At the MACE-MPA-0 (machine-learned potential) level, Cu2Ag (P63/mmc) shows a V/N of 14.3 Å³/atom. At the HSE06+D3 level, CdPSeS2 (C2/m) shows a calculated VBM–CBM gap of 2.62 eV. At the PET-OMat-S (machine-learned potential) level, inverse Heusler GaFeMn2 (F-43m) (-2% biaxial strain in the (001) plane) shows a frequency of the lowest Γ-point optical mode (negative values denote imaginary frequencies) of 188.7 1/cm. At the HSE06 hybrid DFT level, AlCd4Ir4B (C2/m) shows a V/N of 16.5 Å³/atom. According to r2SCAN+D4, Ba4PoTe3 (Pm-3m) (+2.4% biaxial strain in the (001) plane) has an E_strain of 11.67 meV atom⁻¹ and a mean in-plane stress (negative in compression) of 1.648 GPa. According to DFT (PBEsol), SnAuPd4 (C2/m) (+0.75% uniaxial strain along [001]) (remark: without LO-TO splitting) has an ω_max(Γ) of 204 1/cm. At the DFT-LDA level, SbP3 (R32) (on the lattice of AsP3) shows a mean density of states in a window of roughly ±0.2 eV centred on EF of 0.426 states/eV per atom and an average electron speed at the Fermi level of 4.627 10⁵ m/s. At the AM05 level, SrLi2Se2 (P-3m1) shows a V/N of 22.9 Å³/atom. According to DFT (PBEsol), B3AlAsSb3 (P3m1) has a bulk elastic modulus of 86 GPa. At the r2SCAN meta-GGA level, Al5P2AsN2 (I-4m2) (at 1.5 GPa) shows a volume strain εV of -1.239 %. At the r2SCAN meta-GGA level, TlY2RbTe4 (P-6m2) shows a hole effective mass mh* harmonically averaged over directions of 0.572 m₀. At the RPA@PBEsol level, CuRuHf2 (Fm-3m) (remark: doubtful: it includes the strain energy of another functional's geometry) shows a formation energy of -0.38 eV per atom. At the r2SCAN meta-GGA level, chalcopyrite-ordered GaAs0.5Sb0.5 shows a calculated VBM–CBM gap of 0.60 eV. In the lab, GaAs0.5Sb0.5 (alloy, F-43m) shows a band gap of 0.81 eV. According to BLYP, ZrBaSi2O7 (C2) (remark: doubtful: it includes the strain energy of another functional's geometry) has a formation energy of -3.13 eV per atom. According to PET-OMAD-S (machine-learned potential), wurtzite BeO (P63mc) has a V/N of 6.9 Å³/atom. Experimentally, it has a volume of 6.90 Å³/atom (diffraction). At the HSE06 hybrid DFT level, Au2ZrLaGe2 (P-3m1) shows a formation energy of -0.75 eV per atom.